Calculated properties

ZrV2S2Se4 (space group C2/m, #12); r2SCAN+rVV10; lowest optical phonon frequency at Γ (imaginary shown as negative): 66.26 cm⁻¹
alpha-SnS, biaxially strained by -2.4% in the (010) plane; PET-OMat-S (machine-learned potential); lowest optical phonon frequency at Γ (imaginary shown as negative): 33.97 cm⁻¹; direction-averaged lattice contribution to the thermal conductivity at 300 K: 1.651 W/mK; mean κ_lat of the monoisotopic crystal at T = 300 K: 1.670 W/mK [expt.: unstrained SnS (Pnma): thermal conductivity = 1.23 W/(m K) (polycrystal, 295 K, less the electrons' part, laser flash)]
Ca2CuO3 (space group Immm), -3% uniaxial strain along [100]; GGA-PBEsol; lowest optical phonon frequency at Γ (imaginary shown as negative): 160.7 cm⁻¹
Ir2B3 (space group P63/mmc); GGA-PBEsol; lowest optical phonon frequency at Γ (imaginary shown as negative): 76.21 cm⁻¹; phonon contribution to the basal-plane electrical resistivity at 300 K: 32.01 μΩ·cm; ρ_c (phonon-limited, 300 K): 180.7 μΩ·cm; EPC constant λ: 0.673; conduction-electron mean free path at 300 K: 3.401 nm
Ag2ZnSiS2Te2 (space group Fmm2, #42); PET-OMAD-S (machine-learned potential); lowest optical phonon frequency at Γ (imaginary shown as negative): 32.87 cm⁻¹
TaVIr2O8 (space group Immm, #71), biaxially strained by +1% in the (001) plane; r²SCAN; lowest optical phonon frequency at Γ (imaginary shown as negative): 69.51 cm⁻¹
Be2CdZnTe4 (space group I-4); GGA-PBEsol; lowest optical phonon frequency at Γ (imaginary shown as negative): 55.07 cm⁻¹; ε_∞ (isotropic average): 8.313; direction-averaged lattice contribution to the thermal conductivity at 300 K: 9.197 W/mK; lattice thermal conductivity perpendicular to the c axis at 300 K: 9.656 W/mK; κ_ph ∥ c at 300 K: 8.279 W/mK; mean κ_lat of the monoisotopic crystal at T = 300 K: 9.558 W/mK
Zn4InGaO7 (space group P63/mmc, #194), uniaxially strained by +2% along [1-100]; r²SCAN; lowest optical phonon frequency at Γ (imaginary shown as negative): 24.57 cm⁻¹; ε_∞ (isotropic average): 4.166; long-wavelength index of refraction (isotropic average): 2.041
RhGeO4 (space group Cmmm); GGA-PBEsol; lowest optical phonon frequency at Γ (imaginary shown as negative): 128.3 cm⁻¹
Be2Hg4TeSe5 (space group Cm, #8), biaxially strained by -4.5% in the (001) plane; HSE; lowest optical phonon frequency at Γ (imaginary shown as negative): 28.65 cm⁻¹
Sn5Ge4Pb3 (space group P3m1, #156); GGA-PBEsol; lowest optical phonon frequency at Γ (imaginary shown as negative): 17.89 cm⁻¹
Rb2NaGaI4 (space group P2/m, #10), at p = 4 GPa; GGA-PBEsol; lowest optical phonon frequency at Γ (imaginary shown as negative): 15.18 cm⁻¹; ε_∞ (isotropic average): 4.430; long-wavelength index of refraction (isotropic average): 2.105
InAl2As2Bi (space group P3m1); PBEsol+D3(BJ); lowest optical phonon frequency at Γ (imaginary shown as negative): 30.59 cm⁻¹
Hg5S4Te (space group P3m1); MACE-MPA-0 (machine-learned potential); lowest optical phonon frequency at Γ (imaginary shown as negative): 10.94 cm⁻¹
K2Cd2SnTe4 (space group C2/m, #12); r²SCAN; lowest optical phonon frequency at Γ (imaginary shown as negative): 22.93 cm⁻¹; ε_∞ (isotropic average): 7.304; long-wavelength index of refraction (isotropic average): 2.703
AlS (space group P63/mmc, #194), lattice parameters set to GaS values; DFT-LDA; lowest optical phonon frequency at Γ (imaginary shown as negative): 37.69 cm⁻¹
GaAl2B2N5 (space group Imm2); PET-OMat-S (machine-learned potential); lowest optical phonon frequency at Γ (imaginary shown as negative): 173.8 cm⁻¹
SiC (space group P42/mnm, #136); GGA-PBEsol; lowest optical phonon frequency at Γ (imaginary shown as negative): 139.6 cm⁻¹
rhombohedral GeTe, uniaxially strained by +1% along [1-100]; r²SCAN; lowest optical phonon frequency at Γ (imaginary shown as negative): 97.62 cm⁻¹
Ti6N (space group P-31m, #162), biaxially strained by +0.5% in the (0001) plane; HSE; lowest optical phonon frequency at Γ (imaginary shown as negative): 178.0 cm⁻¹
Cs2TlVSe4 (space group I-42m, #121), [110] axis strained by -2.25%, remaining dimensions unchanged; HSE; lowest optical phonon frequency at Γ (imaginary shown as negative): 30.94 cm⁻¹
RbKNaAs (space group P63mc); BLYP; lowest optical phonon frequency at Γ (imaginary shown as negative): 39.44 cm⁻¹
La6Cu2SiGeSe14 (space group P3); GGA-PBEsol; lowest optical phonon frequency at Γ (imaginary shown as negative): 44.61 cm⁻¹
TiRhCu (space group C2/c, #15), biaxially strained by +1.5% in the (010) plane; MACE-MPA-0 (machine-learned potential); lowest optical phonon frequency at Γ (imaginary shown as negative): 71.19 cm⁻¹